DFT results

Formula, Symmetry, Case, Method, Remark, Calculated Eg [eV], lab value
GeSi2N4, "R3m, #160", under an applied pressure of 10 GPa, DFT (LDA), -, 2.70, -
ordered Mg0.5Zn0.5O, "P-4m2, #115", +2.4% equibiaxial strain in (001), HSE06@PBE, -, 3.54, "Mg0.5Zn0.5O (alloy, P63mc): band gap 4.5 eV (film)"
ordered MgS0.8Se0.2, "I4/mmm, #139", -, DFT-HSE06, -, 3.58, -
zinc-blende CuCl, F-43m, -, DFT-PBE, -, 0.51, band gap 3.3 eV (at the zone centre)
half-Heusler TiPtGe, F-43m, -, DFT-PBE, -, 0.86, -
SrTiO3 (strontium titanate), "R3m, #160", -, DFT-HSE06, -, 3.53, "SrTiO3 (cubic perovskite, Pm-3m): band gap 3.2 eV"
Li3PS2Se2, "Fmm2, #42", -, GW (G0W0 from PBE), -, 3.40, -
BaAs2, "P6/mmm, #191", -, LAK, -, 0.00, -
InTlSe2, I4/mcm, on the lattice of InScSe2, DFT-PBEsol, -, 0.00, unstrained InTlSe2 (I4/mcm): band gap 1.12 eV (thermal gap from electrical transport)
HfSiC2, "P63mc, #186", -0.75% equibiaxial strain in (0001), HSE06@PBE, -, 1.60, -
ordered In0.75Ga0.25Te0.5Se0.5, "P3m1, #156", -1.6% equibiaxial strain in (0001), HSE06@PBE, "doubtful: the step to a band edge, which was taken from another method's bands, may not hold here", 0.24, -
FePt2Ni, P4/mmm, at 3 GPa, DFT-PBEsol, -, 0.00, -
GeSi7, Cm, -, DFT-PBEsol, -, 0.45, -
ordered Hf0.5Zr0.5SiO4, "I-4m2, #119", -4.5% equibiaxial strain in (001), DFT (LDA), -, 5.03, -
HfZrTi2O8, P2, -, DFT-r2SCAN, -, 3.15, -
Pb5C4Ge, "R3m, #160", -, PW91, -, 0.00, -